DFT results

K2VBr3F [#71] | HSE06 (remark: not the ground state) | largest spin moment on one atom 2.414 μB
ordered Hg0.2Zn0.8Te [#119] | HSE06 | lowest optical phonon at the zone centre (negative if imaginary) 27.79 cm⁻¹
ordered Nb0.5Ta0.5WSi [#42], with the lattice vectors of HfTaW2Si2 | PBEsol (remark: without LO-TO splitting) | highest zone-center phonon frequency 445 cm⁻¹
calcite-type zinc carbonate, 4.5 GPa | r2SCAN | volume 9 Å³ per atom [experiment: ZnCO3 (R-3c) at ambient pressure: volume = 9.39 Å³/atom (diffraction)]
IrCuAl4 [P4/mcc] | LDA | density of states within about 0.4 eV of the Fermi level 0.408 states/eV per atom
YCu [#194] | MACE-MPA-0 (machine-learned potential) | lowest optical phonon at the zone centre (negative if imaginary) 13.20 cm⁻¹
NiAs-type NbS [P63/mmc], -1% uniaxial strain along [1-100] | HISS | lowest optical phonon at the zone centre (negative if imaginary) 158.7 cm⁻¹
HfTaAl4 [#216] | HSE06 | bulk modulus 140 GPa
C2INO [#2], 8 GPa | LDA (remark: doubtful: it relaxed to a cell whose proportions differ from the given one's by over 8%) | volume 14 Å³ per atom
SrPbWMoO8 [#82] | PET-OMat-S (machine-learned potential) (remark: without LO-TO splitting) | highest zone-center phonon frequency 859 cm⁻¹
molybdenum mononitride [#194], 1.5 GPa | PBEsol | resistivity at 300 K 15 μΩ cm
Y6BiO12 [#148], -1.6% uniaxial strain parallel to [0001] | MACE-MPA-0 (machine-learned potential) (remark: without LO-TO splitting) | highest zone-center phonon frequency 613 cm⁻¹
ordered CoNiAs0.25P0.75 [#107], 5 GPa | r2SCAN (remark: without LO-TO splitting) | highest zone-center phonon frequency 487 cm⁻¹
Zn3S2Se [P3m1], -1.5% biaxial strain in the (0001) plane | PBEsol | calculated band gap 1.5 eV
Na3In2GaO6 [#162], +1% uniaxial strain parallel to [0001] | r2SCAN+rVV10+SOC | volume 12 Å³ per atom
ordered AsSeI0.25Br0.75 [#8] | LDA | mean electron effective mass 0.22 electron masses